Simulation summary

compound; symmetry; system; functional; mean atomic volume [Å³ per atom]; lab value
ScBeGe; P6_3/mmc; -; PBE; 16; -
Be2H2(NH2)Br; C2; -; r2SCAN+rVV10; 10; -
MnFeF6; C2/c; -; r2SCANh; 13; -
HgPo; P3_121; -; r2SCAN+rVV10; 33; HgPo (Fm-3m): volume = 30.52 Å³/atom (diffraction)
PbCr2Se4; P2/m; -; r2SCAN; 24; -
WIrGa; F-43m; -; r2SCAN+D4; 17; -
ZrI2Cl; Pmmn; -; r2SCAN+rVV10; 35; -
Rh2VSb; I4/mmm; -; PBE; 15; -
RbRe3Br10; C2/m; -; r2SCAN+rVV10; 29; -
NaGa2H7; P2_1/c; -; r2SCAN; 16; -
CuS2; Pa-3; -; PBE; 16; volume = 16.17 Å³/atom (diffraction)
Na3La3Mo20S46; Pm; -; r2SCAN+rVV10; 19; -
BaMnTc2O6; P4_2mc; -; r2SCAN+U; 12; -
PaNiIn; F-43m; -; r2SCAN; 22; -
LaAlH6; R-3m; -; r2SCAN; 10; -
LuPd; Pnma; non-spin-polarized; r2SCAN; 21; LuPd (Pm-3m): volume = 20.04 Å³/atom (diffraction)
RbK3S2; P-4m2; -; HSE06; 35; -
ordered RhPt2Ge0.5Si0.5; Cm; -; r2SCAN; 15; -
YZnInO4; R3m; -; HSE06; 14; -
TaNiB2; Pnma; -; r2SCAN; 10; volume = 9.58 Å³/atom (diffraction)
RbMoBr3; C2/c; -; r2SCAN+U+rVV10; 33; -
CrTi2O5; P2/m; -; r2SCAN+U; 11; CrTi2O5 (C2/c): volume = 10.37 Å³/atom (diffraction)
Cs4CdSb2; P6_3/mmc; -; PBE; 59; -
Li3Pt2Au7; P4/mmm; -; r2SCAN; 16; -